Computed values

Calculations on LiCd2InTeSe3 in No. 8 with PBEsol (remark: doubtful) yield a static relative permittivity of 10.3.
Calculations on IrPt in No. 123 with r2SCAN+rVV10 yield a ρλ figure of merit for c-axis transport of 3.491 10⁻¹⁶ Ω m².
With GFN1-xTB (tight binding), we obtain for Si3C in No. 164 (remark: without LO-TO splitting) a highest-frequency Γ mode without LO–TO splitting of 659 cm^-1.
With PBEsol, we obtain for Sr2IrCuN2 in No. 47 (fixed Ca2IrCuN2 cell) a theoretical bandgap of 0.00 eV.
Calculations on ScYSe3 in No. 11 with r2SCAN50 yield a theoretical bandgap of 4.31 eV.
With HSE06, we obtain for C49 ZrSi2 (+1.5% [100] uniaxial strain) a mean atomic volume of 16.6 Å³ per atom. Measurements on unstrained ZrSi2 (Cmcm) find a volume of 16.79 Å³/atom (diffraction).
With PBEsol, we obtain for HfZrGe2O8 in Cm (on the lattice of HfTiGe2O8) a lowest zone-center optical phonon frequency (negative if imaginary) of 83.50 cm^-1.
Calculations on Ta4Nb4MnFe in No. 65 with PET-OMat-S (machine-learned potential) yield a mean atomic volume of 16.7 Å³ per atom.
With HSE06, we obtain for cubic BaFeO3 in Pm-3m (at 3 GPa) an electronic DOS in a window of about ±0.2 eV centered on the Fermi energy of 0.088 states/eV per atom, a degree of spin polarisation around EF of 100 % and a max. atomic spin moment ms of 3.696 Bohr magnetons.
With HSE06, we obtain for RhPd in P-3m1 an electronic DOS in a window of about ±0.2 eV centered on the Fermi energy of 0.969 states/eV per atom and a mean Fermi velocity ⟨vF⟩ of 4.088 10⁵ m/s.
Calculations on monoclinic Cu2GeS3 in Cc with rVV10+U yield a theoretical minimum direct energy gap of 0.652 eV. Experimentally, it has a band gap of 1.59 eV (exciton photoluminescence).
With HSE06, we obtain for Ca3GaO in No. 221 (+1.6% equibiaxial strain in (001)) (remark: doubtful: the k-mesh, or the interpolation on it, may be too coarse) a mean atomic volume of 22.6 Å³ per atom.
With HSE06, we obtain for La3ScS6 in No. 156 a mean atomic volume of 24.9 Å³ per atom.
With N12-SX, we obtain for Mg6ZnAl in Pm-3 a theoretical bandgap of 0.00 eV.
Calculations on SrRhIrGe2 in No. 119 with HSE06 yield a theoretical bandgap of 0.00 eV.
Calculations on CdInAsS in R3m with PBEsol (remark: without LO-TO splitting) yield a highest-frequency Γ mode without LO–TO splitting of 272 cm^-1.
With HSE06, we obtain for Ga4AlP3As2 in No. 160 a theoretical bandgap of 1.97 eV.
Calculations on Na2SnTeO6 in No. 146 (+2% [0001] uniaxial strain, lateral dimensions fixed) with r2SCAN yield an E(ε) − E(0) of 1.453 meV/atom and a uniaxial tensile stress (negative in compression) of 1.739 GPa.
Calculations on BaSrH2N2 in Amm2 with WC (remark: doubtful: it includes the strain energy of another functional's geometry) yield a ΔE_mix vs. Cmcm SrHN and Cmcm BaHN of 23.88 meV/atom.
Calculations on V2Os in No. 164 (fixed Nb2Os cell) with HSE06 yield a lowest zone-center optical phonon frequency (negative if imaginary) of 60.09 cm^-1.
Calculations on cubic antiperovskite Sr3GeO with PBEsol yield a mean atomic volume of 25.0 Å³ per atom. Experimentally, Sr3GeO (Pnma) has a volume of 25.73 Å³/atom (diffraction).
With PET-OMAD-S (machine-learned potential), we obtain for VRh in No. 65 a mean atomic volume of 13.1 Å³ per atom. Experimentally, VRh (P4/mmm) has a volume of 13.58 Å³/atom (diffraction).
With r2SCAN, we obtain for Ba2GaTaO6 in Fm-3m (remark: doubtful) an effective mass of electrons of 1.24 m_0.
Calculations on MoNb2N3 in No. 194 with HSE06 yield an electronic DOS in a window of about ±0.4 eV centered on the Fermi energy of 0.304 states/eV per atom.
With HISS, we obtain for Co3Si in No. 194 (+2.4% [0001] uniaxial strain) an electronic DOS in a window of about ±0.2 eV centered on the Fermi energy of 0.447 states/eV per atom, an E(ε) − E(0) of 8.596 meV/atom and a uniaxial tensile stress (negative in compression) of 11.72 GPa.
Calculations on IrSi2 in Pnnm with HSE06 yield a mean atomic volume of 15.3 Å³ per atom.
Calculations on Al5N2P2Sb in No. 160 (+2.25% [11-20] uniaxial strain) with r2SCAN yield a mean atomic volume of 17.5 Å³ per atom.
Calculations on CsSrH2F in No. 123 with PBEsol (remark: without LO-TO splitting) yield a highest-frequency Γ mode without LO–TO splitting of 1059 cm^-1.
Calculations on VMo in Pm-3m with r2SCAN yield an electronic DOS in a window of about ±0.4 eV centered on the Fermi energy of 0.845 states/eV per atom, a VRH shear modulus G of 64.68 GPa, a VRH Young's modulus of 177.9 GPa, a maximum zone-centre vibrational frequency of the computational cell of 299.5 cm^-1, a ΔH_mix from the Im-3m end members Mo and V of -130.7 meV/atom and an isotropic Poisson ratio (VRH) of 0.376.
With PBEsol, we obtain for In2Al3P4As in No. 160 a mean atomic volume of 22.8 Å³ per atom.
Calculations on W4Rh in No. 166 with r2SCAN yield a phonon resistivity ρph perpendicular to c at T = 300 K of 53.76 uOhm cm, a phonon-limited electrical resistivity ρc at 300 K of 39.34 uOhm cm, an electron-phonon coupling parameter of 1.084 and a mean free path of electrons at 300 K of 1.934 nm.
With r2SCAN, we obtain for AuGePSe in No. 160 a mean atomic volume of 22.8 Å³ per atom.